Computed values

With GGA-PBEsol, we obtain for a 2D form of INZr an ionization potential of 5.78 eV.

Calculations on hexagonal NNp (space group P6₃mc) with PET-OMat-S (machine-learned potential) yield a volume of 18.2 Å³/atom.

Calculations on Sr2Zn4GeSi3 (space group P-4m2) with HSE (remark: doubtful: it includes the strain energy of another functional's geometry) yield a formation energy of -0.29 eV/atom.

Calculations on alpha-Cl₆W (P = 6 GPa) with rev-vdW-DF2 yield a volume of 20.4 Å³/atom. Experimentally, Cl6W (R-3) at ambient pressure has a volume of 25.50 Å³/atom (diffraction).

With G0W0+BSE, we obtain for hexagonal FGeO₃PbTl (space group P6̄m2) a binding energy of the lowest direct exciton of 0.720 eV, an energy of the lowest bright exciton of 3.869 eV and a refractive index at 589 nm with excitons of 2.177.

Calculations on RbK2Cu3P2 (space group R-3m) (+2.25% uniaxial strain along [11-20]) with PBE0 yield a calculated smallest direct gap of 2.820 eV, an energy relative to the unstrained cell of 0.966 meV/atom and a uniaxial stress, positive in tension of 0.554 GPa.

Calculations on AgPtCuAl5 (space group P4mm) (-0.75% uniaxial strain along [001]) with EAM (force field) (remark: doubtful: it relaxed to a cell whose proportions differ from the given one's by over 8%) yield a volume of 15.6 Å³/atom.

With HSE, we obtain for monoclinic BaNb₄O₁₂Sr (space group P2/m) (+1.2% isotropic strain within the (100) plane) a calculated band gap of 3.97 eV. Experiment gives unstrained Sr0.5Ba0.5Nb2O6 (tetragonal tungsten bronze, P4bm) a band gap of 3.26 eV (ceramic, spectroscopic ellipsometry).

Calculations on cubic LaN₄Sm₃ (space group Pm3̄m) (-3.6% [110] uniaxial strain) with HSE yield a largest spin moment on one atom of 4.964 μB.

Calculations on monoclinic AuGe₂Pd₈ (space group C2/m) (-1.5% isotropic strain within the (001) plane) with GGA-PBEsol yield a density of states within about 0.4 eV of the Fermi level of 0.478 states/eV per atom, an energy relative to the unstrained cell of 4.683 meV/atom and a mean in-plane stress, positive in tension of -3.270 GPa.

Calculations on L12 AuCu₃ (space group Pm3̄m) with SevenNet-0 (machine-learned potential) yield a bulk modulus of 141 GPa. Experimentally, it has a bulk modulus of 152 GPa.

Calculations on monoclinic FeHf₅ (space group C2/m) (+0.5% [001] uniaxial strain) with r²SCAN yield a longest distance from Fe to its first shell of neighbours of 2.552 Å.

With r²SCAN, we obtain for trigonal NiPdSiSr (space group P3̄m1) a formation energy of -0.59 eV/atom.

With HSE, we obtain for Cs3Na3Sb2 (space group P3m1) a calculated band gap of 0.58 eV.

Calculations on rhombohedral LiO₃Sb (space group R3̄c) with GGA-PBEsol yield a hole mass (harmonic mean over directions) of 2.365 m_e.

Calculations on trigonal As₂CsGe₂K (space group P3m1) with PET-OMat-S+D3(BJ) (machine-learned potential) yield a lowest optical phonon at the zone centre (negative if imaginary) of 45.10 cm⁻¹.

With HSE06+D3(BJ), we obtain for rhombohedral C₆H₁₈B₃Cl₆N₃Ge₃ (space group R3c) a calculated band gap of 6.12 eV.

Calculations on orthorhombic Cs₂GeMg (space group Cmcm) (cell parameters taken from Cs₂MgPb) with r²SCAN yield a calculated smallest direct gap of 0.149 eV.

With PET-OMat-S (machine-learned potential), we obtain for Mn2SiGe (space group P21) a formation energy of -0.28 eV/atom.

Calculations on tetragonal CoGa₂MgSr (space group P4/mmm) with r²SCAN yield a density of states within about 0.2 eV of the Fermi level of 0.726 states/eV per atom.

Calculations on BaAgBi (space group P63/mmc) with r²SCAN yield a volume of 33.6 Å³/atom. In the lab, it shows a volume of 32.39 Å³/atom (diffraction).

Calculations on tetragonal Co₂Ge₂Ni (space group P4/mbm) with r²SCAN yield a density of states within about 0.2 eV of the Fermi level of 0.671 states/eV per atom.

Calculations on tetragonal CdPb₂S₃ (space group I4/mmm) with DSH yield a calculated smallest direct gap of 1.560 eV.

With GGA-PBEsol, we obtain for orthorhombic FeGe₄Sm₂ (space group Amm2) a formation energy of -0.56 eV/atom.